Formation energy: calculated and measured

### rock-salt ErSb
| source | value | notes |
|---|---|---|
| r²SCAN | -1.342 eV/atom | calculated |
| r2SCAN+rVV10 | -1.349 eV/atom | calculated |
| measured | -226.7 kJ/mol, or -1.175 eV/atom | formation enthalpy, EMF |
| measured | -218 kJ/mol, or -1.13 eV/atom | formation enthalpy, direct-reaction calorimetry |

### NaH3Se2O6 (P21/c)
| source | value | notes |
|---|---|---|
| optB86b-vdW | -1.092 eV/atom | calculated |
| r²SCAN | -1.077 eV/atom | calculated |
| HSE06 | -1.03 eV/atom | calculated |
| LDA | -1.306 eV/atom | calculated |
| HSE06+D3 | -1.072 eV/atom | calculated |
| GGA-PBE | -1.035 eV/atom | calculated |
| vdW-DF-cx | -1.063 eV/atom | calculated |
| PBE0 | -1.032 eV/atom | calculated |
| measured | -1316.6 kJ/mol, or -1.1372 eV/atom | formation enthalpy, single crystal, 298.15 K, solution/reaction calorimetry |

### I2O5 (P21/c)
| source | value | notes |
|---|---|---|
| r2SCAN+rVV10 | -0.289 eV/atom | calculated |
| r2SCAN+D4 | -0.269 eV/atom | calculated |
| r²SCAN | -0.221 eV/atom | calculated |
| r2SCANh | -0.169 eV/atom | calculated |
| measured | -158.1 kJ/mol, or -0.2341 eV/atom | formation enthalpy, 298 K |
| measured | -158.2 kJ/mol, or -0.2342 eV/atom | formation enthalpy |
| measured | -158.07 kJ/mol, or -0.23404 eV/atom | formation enthalpy, 298 K |

### (NH4)2S2O8 (P21/c)
| source | value | notes |
|---|---|---|
| r2SCAN+rVV10 | -0.928 eV/atom | calculated |
| measured | -396.4 kcal/mol, or -0.8595 eV/atom | formation enthalpy, 298 K |
| measured | -1643 kJ/mol, or -0.8514 eV/atom | formation enthalpy, 298 K |
| measured | -392.5 kcal/mol, or -0.851 eV/atom | formation enthalpy, 298 K |

### cubic SrTiO3 (Pm-3m)
| source | value | notes |
|---|---|---|
| HSE06 | -3.275 eV/atom | calculated |
| LDA | -3.601 eV/atom | calculated |
| GGA-PBEsol | -3.261 eV/atom | calculated |
| HSE06+D3 | -3.389 eV/atom | calculated |
| MACE-MPA-0 (a learned potential that was trained on PBE), at its own relaxed structure and not DFT's | -3.083 eV/atom | calculated |
| MS2 | -3.282 eV/atom | calculated |
| GGA-PBE | -3.138 eV/atom | calculated |
| PBE0 | -3.3 eV/atom | calculated |
| measured | -398.9 kcal/mol, or -3.46 eV/atom | formation enthalpy |
| measured | -1672.4 kJ/mol, or -3.4666 eV/atom | formation enthalpy, 298 K |

### Sr(N3)2 (Fddd)
| source | value | notes |
|---|---|---|
| PBE0 | -0.094 eV/atom | calculated |
| HSE06 | -0.093 eV/atom | calculated |
| r²SCAN | -0.23 eV/atom | calculated |
| r2SCAN+D3(BJ) | -0.273 eV/atom | calculated |
| GGA-PBE | -0.157 eV/atom | calculated |
| LDA | -0.477 eV/atom | calculated |
| HSE06+D3 | -0.176 eV/atom | calculated |
| GGA-PBEsol | -0.268 eV/atom | calculated |
| measured | 1.7 kcal/mol, or 0.0105 eV/atom | formation enthalpy |

### B2 ScRu (Pm-3m)
| source | value | notes |
|---|---|---|
| PET-OMATPES (a learned potential that was trained on r2SCAN), at its own relaxed structure and not DFT's | -0.555 eV/atom | calculated |
| r²SCAN | -0.559 eV/atom | calculated |
| r2SCANh | -0.628 eV/atom | calculated |
| r2SCAN+rVV10 | -0.549 eV/atom | calculated |
| HSEsol | -0.677 eV/atom | calculated |
| PET-MAD (a learned potential that was trained on r2SCAN), at its own relaxed structure and not DFT's | -0.57 eV/atom | calculated |
| optB86b-vdW | -0.547 eV/atom | calculated |
| HSE06 | -0.673 eV/atom | calculated |
| measured | -89 kJ/mol, or -0.4612 eV/atom | formation enthalpy, powder, direct synthesis calorimetry |
| measured | -89 kJ/mol, or -0.461 eV per atom | formation enthalpy, give or take 0.023, by direct synthesis calorimetry |

### FeOCl-type TiOCl (Pmmn)
| source | value | notes |
|---|---|---|
| GGA-PBE | -2.335 eV/atom | calculated |
| HSE06 | -2.621 eV/atom | calculated |
| measured | -180 kcal/mol, or -2.6 eV/atom | formation enthalpy, 298 K |